Computed values

Formula; Symmetry; Case; Functional; Remark; Result; experiment
In7Sn2; P-31m, no. 162; silicon substituting for tin, 1 in 6; r²SCAN; doubtful; energy of substitution 0.93 eV; -
L12 Ir3Ti; Pm-3m, no. 221; indium substituting for titanium, 1 in 8; MACE-MPA-0 (machine-learned potential); -; energy of substitution 3.29 eV; -
InOSr3; Pmma, no. 51; -; r²SCAN; -; "cell length a 9.382 Å; cell length b 3.981 Å; c-axis length 9.020 Å"; -
Ga4Ge2Sc3; P-62m, no. 189; -; GGA-PBEsol; -; cell volume per atom 17.5 Å³ per atom; -
Ga6Te5Se; Cm; sheet, 1 layer; rVV10; -; computed energy gap 1.23 eV; -
NiOTe; P4/nmm, no. 129; copper substituting for nickel, 1 in 8; GGA-PBEsol; -; "DOS near EF (about ±0.4 eV) 0.681 states/eV per atom; spin polarization near EF 1.10 %; maximum atom-resolved spin moment 0.132 Bohr magnetons"; -
Al5P2Sb3; R3m; neutral Sb vacancy (site 1 of 3), 70-atom cell; DFT-LDA; doubtful: the moment doesn't fit the electron count, so bands are partly filled on this k-mesh; "net spin magnetic moment per cell 0.716 Bohr magnetons; maximum atom-resolved spin moment 0.032 Bohr magnetons"; -
Ir2Sc4Si; -; film, in (0001) orientation,, about 15 Å thick (on the ordered crystal's own axes), with Hf for the outermost Sc; DFT-LDA; -; DOS near EF (about ±0.2 eV) 0.713 states/eV per atom; -
SrPdBi2O6; R3; Sb substituting for Bi (site 2 of 2), 1 in 8; SCAN+rVV10; doubtful: it includes the strain energy of another functional's geometry; energy of substitution -0.11 eV; -
Heusler-type Mn3Si; -; -; AM05; -; "DOS near EF (about ±0.4 eV) 1.012 states/eV per atom; spin polarization near EF 57.28 %; maximum atom-resolved spin moment 2.001 Bohr magnetons"; ordered moment = 0.19 μB (single crystal, for Mn, single-crystal neutron diffraction)
(10-11)-oriented IrO6Ru2 surface; P-3m1, no. 164; 11.2 Å film; HSE; doubtful: it includes the strain energy of another functional's geometry; γ_surf 0.72 J/m2; -
Ba2Cl2NiO10Te4; P-1, no. 2; neutral tellurium-site vacancy (3-fold site), 38-atom cell; r2SCAN+rVV10; -; "net spin magnetic moment per cell 2 Bohr magnetons; maximum atom-resolved spin moment 0.883 Bohr magnetons"; -